At the r²SCAN level, the (11-21) surface of MgCu2Sn [P63/mmc] shows a surface energy per unit area of 0.9 J m⁻².
At the r2SCAN+U level, Fe1 O6 Sc3 [#206] shows a calculated E_gap of 2.8 eV.
According to HSE06, O2 Pd1 [#166] has a calculated E_gap of 2.9 eV.
According to r2SCANh, Ag1 Cu1 In2 S4 [#82] has a magnetization M of 0.0 μ_B/atom.
According to r²SCAN, Ta4WRu [Cmmm] has a G of 118 GPa and an elastic modulus (E) of 305 GPa.
According to Boltzmann equation in r2SCAN+rVV10, Be5Se4S [I-4] (temperature: 300) has an isotropically averaged lattice contribution to the thermal conductivity at 300 K (vdW-corrected r2SCAN) of 56.8 W/mK, a lattice thermal conductivity along the least conductive direction at 300 K (BTE, r2SCAN) of 56.29 W/mK, a ratio of largest to smallest principal lattice thermal conductivity at 300 K from the phonon Boltzmann equation at the r²SCAN level of 1.03, an average phonon linewidth-to-frequency ratio at 300 K from the Boltzmann transport equation with r2SCAN of 0.21 % and a Wigner coherence term as a fraction of the total lattice thermal conductivity at 300 K (r2SCAN, Boltzmann transport) of 0.21 %.
According to r2SCAN+U+rVV10, F4 V1 [#53] has an E_f of -3.0 eV atom⁻¹. Experimentally, F4 V1 (hexagonal) has a formation enthalpy of -2.9088 eV/atom (298 K).
At the PBEsol+DMFT at 600 K with no U on the anions level, MnFe2O5 [Pnnm] shows a photon energy at α = 5 × 10⁴ cm⁻¹ for an insulator in DMFT of 1.5 eV, a DMFT absorption coefficient at 633 nm of 8.9 per μm, a DMFT reflectance at 633 nm of 19 %, a PM-state gap in the DMFT optical-response calculation of 1.0 eV and an α_sol (200 nm film, DMFT) of 61 %.
According to r²SCAN, Pd1 Si3 Tm2 [#191] has a mean atomic volume of 19 Å³/atom.
At the r²SCAN level, K2GeTe4 [Pnma] shows a magnetization M of 0.0 μ_B/atom.
At the r²SCAN level, Bi2 Sb2 Sn1 [#164] shows a density of 8.00 g/cm³, an E_hull (compound itself excluded from the hull) of 36 meV per atom, a cohesive energy of 2.56 eV atom⁻¹ and a density of states at the Fermi energy of 0.20 per eV per atom.
According to phonons alone in r2SCAN, at 300 K, B4 C3 Ti4 V1 [#164] has a r2SCAN electron mean free path at 300 K of 7.9 nm.
At the r²SCAN level, NaCu2O3 [Pmmn] shows a K_0 of 54 GPa.
According to r2SCAN+rVV10, Ba2FeSbS5 [Pnma] has a calculated E_gap of 1.3 eV. Measurements on it find a band gap of 0.95 eV (orthorhombic Pnma, powder, UV-vis-NIR absorption).
According to r²SCAN, Al2 Au1 Rb1 Te4 [#10] has a mean atomic volume of 41 Å³/atom.
According to vdW-DF-cx, Te4 Ti1 Zr4 [#87] has a density of 7.15 g/cm³, an E_hull (compound itself excluded from the hull) of 22 meV per atom and a density of states at the Fermi energy of 0.64 per eV per atom.
At the r²SCAN level, Br1 F1 Sn1 [#19] shows an E_f of -1.6 eV atom⁻¹.
According to r2SCAN+rVV10, Ra1 Se7 Tl4 [#7] has a density of 7.00 g/cm³, an E_hull (compound itself excluded from the hull) of 84 meV per atom and a cohesive energy of 3.07 eV atom⁻¹.
At the r²SCAN level, Au4 Ga6 K1 [#139] shows a K_0 of 68 GPa.
According to Meep, on r2SCAN+rVV10, Ag1 Bi8 Cu7 O8 S6 Se2 [#6] (gap: own, wavelength: 248, period: 100, width: 30, height: 150) has a wire grid polarizer contrast ratio at 248 nm of 52.1 dB and a transmission of the wire grid at 248 nm of 40 %.
At the G0W0 with spin-orbit coupling level, PbTi2SnW2O12 [Pc] shows a calculated E_gap of 3.1 eV.
At the r²SCAN level, S1 Sc1 [#194] shows a relative width of the superconducting gap distribution on the Fermi surface in r2SCAN, with any spin-orbit coupling correction of 47 %, a clean-limit London penetration depth (r2SCAN, with any spin-orbit correction) of 77 nm, a clean-limit coherence length (r2SCAN, with any SOC correction) of 295 nm, an electron–phonon coupling constant times mean square phonon energy (r2SCAN, including any spin–orbit correction) of 278 meV² and a logarithmic moment ω_log of the Eliashberg spectral function at the r2SCAN level, after any spin-orbit correction of 21.3 meV.
At the r²SCAN level, the (0 0 1) Cu4 Li2 S8 Ta1 V1 surface [#111] (remark: may be polar) shows a surface energy per unit area of 0.5 J m⁻².
At the HSE06 level, K10Zn4Ge4Se3S14 [I-4m2] shows a calculated minimum direct energy gap of 2.89 eV, a density of 2.77 g/cm³ and an E_hull (compound itself excluded from the hull) of 13 meV per atom.
According to r2SCAN+rVV10, Cs3 Ta1 Te4 [#62] (spin-paired calculation) has a density of 4.92 g/cm³ and a cohesive energy of 3.61 eV atom⁻¹.
According to r²SCAN, Ge1 Mg2 N4 Sn1 [#7] has an E_f of -0.6 eV atom⁻¹.
According to r²SCAN, S7 Sc3 Ta1 [#148] has a K_0 of 55 GPa.
According to GGA-PBEsol, YCd2ZnP3 [P63/mmc] has a mean atomic volume of 21 Å³/atom.
At the r2SCAN+rVV10 level, As4 B30 P1 Si4 [#2] shows a mean atomic volume of 10 Å³/atom.
At the r²SCAN level, La2 O5 S2 Ti2 [#139] shows a density of 4.83 g/cm³, an E_hull (compound itself excluded from the hull) of 6 meV per atom and a cohesive energy of 6.58 eV atom⁻¹.
At the Boltzmann equation in r2SCAN level, Ga2 Ge1 N4 Zn1 [#121] (temperature: 300, grain: 20) shows a r2SCAN BTE lattice thermal conductivity at 300 K, averaged over x, y and z of 88.60 W/mK, a lattice thermal conductivity along the least conductive direction at 300 K (BTE, r2SCAN) of 86.96 W/mK, a ratio of largest to smallest principal lattice thermal conductivity at 300 K from the phonon Boltzmann equation at the r²SCAN level of 1.06, an average phonon linewidth-to-frequency ratio at 300 K from the Boltzmann transport equation with r2SCAN of 0.39 %, a Wigner coherence term as a fraction of the total lattice thermal conductivity at 300 K (r2SCAN, Boltzmann transport) of 0.20 % and an average lattice thermal conductivity at 300 K for a grain size of 20 nm (r2SCAN) of 11.1 W/mK.
At the r²SCAN level, LiAlSiS4 [I-4] shows a mean atomic volume of 21 Å³/atom.